First-principles data

PET-OMAD-S (machine-learned potential) predicts that PbHgAg₂Se₂Te₂ (space group No. 42) has a Hill-averaged shear modulus GH of 8.82 GPa, a Hill-averaged Young's modulus of 24.78 GPa, a ν (Hill average) of 0.405, a longitudinal wave velocity of the polycrystalline aggregate of 2.811 km s⁻¹, an aggregate shear-wave velocity VS of 1.125 km s⁻¹ and a ΘD (elastic) of 120.9 K.

PET-OMat-S (machine-learned potential) predicts that Zr₃Mg (space group No. 187) has a bulk modulus B of 70 GPa.

TASK predicts that cadmium(II) telluride has a calculated E_gap of 1.90 eV. In the lab, it shows a band gap of 1.5 eV (zinc blende).

DFT-r2SCAN predicts that PtPd₃Ti₄Ge₄ (space group No. 215) has a volume per atom of 17.3 Å^3/atom.

DFT (LDA) predicts that SnGeSi₆ (space group No. 8) has a calculated E_gap of 0.26 eV.

HISS gives ZnPt₂Sc₃ (space group No. 123) a Hill-averaged shear modulus GH of 62.94 GPa, a Hill-averaged Young's modulus of 160.2 GPa, an elastic stiffness coefficient c11 of 193.7 GPa, an elastic stiffness coefficient c12 of 94.69 GPa, an elastic stiffness coefficient c13 of 74.92 GPa and an elastic stiffness coefficient c33 of 181.8 GPa.

DFT-HSE06 predicts that SrMg₂SbBi (space group No. 156) has a calculated E_gap of 1.41 eV.

DFT-PBEsol gives PbZrCa₂O₆ (space group No. 146) an a of 5.684 angstrom, a c of 14.53 angstrom, a density ρ of 5.816 g/cm^3, an average nearest-neighbor distance ⟨dNN⟩ of 2.137 angstrom and a mean bond length at the Ca site for 6-fold coordination of 2.376 angstrom.

DFT (LDA) predicts that AlPd₂Nb (space group No. 123) (at 8 GPa) has a mean density of states in a window of roughly ±0.2 eV centred on EF of 0.551 states/eV per atom and an average Fermi velocity of 4.910 10⁵ m/s.

DFT-HSE06 gives rock-salt zirconium(III) nitride a volume per atom of 11.9 Å^3/atom. In the lab, ZrN (Fm-3m) shows a volume of 11.99 Å³/atom (diffraction).

DFT-PBEsol predicts that CdCaNaAs (space group No. 216) has a longitudinal wave velocity of the polycrystalline aggregate of 3.936 km s⁻¹, an aggregate shear-wave velocity VS of 2.259 km s⁻¹ and a ΘD (elastic) of 260.8 K.

DFT-PBEsol gives Al3As2Sb (space group P3m1) an elastic stiffness coefficient c13 of 34.36 GPa, an elastic stiffness coefficient c33 of 127.1 GPa, an elastic stiffness coefficient c44 of 30.64 GPa, a ν (Hill average) of 0.269, a calculated Vickers hardness (empirical relation) of 5.288 GPa and a longitudinal wave velocity of the polycrystalline aggregate of 5.316 km s⁻¹.

DFT-HSE06 predicts that Hf₆CNO (space group No. 149) has a volume per atom of 15.6 Å^3/atom.

WC gives RhCuTe4 (space group P2/m) a mean density of states in a window of roughly ±0.4 eV centred on EF of 0.463 states/eV per atom.

SevenNet-l3i5 (machine-learned potential) predicts that MnFeInGa (space group Pmmm) (remark: doubtful: it relaxed to a cell whose proportions differ from the given one's by over 8%) has a Hill-averaged shear modulus GH of 32.45 GPa, a Hill-averaged Young's modulus of 86.41 GPa, a ν (Hill average) of 0.331, a longitudinal wave velocity of the polycrystalline aggregate of 3.991 km s⁻¹, an aggregate shear-wave velocity VS of 2.004 km s⁻¹ and a ΘD (elastic) of 270.3 K.

B1WC predicts that Ba₆S₅Te (space group No. 12) has a calculated Eg (direct) of 2.884 eV.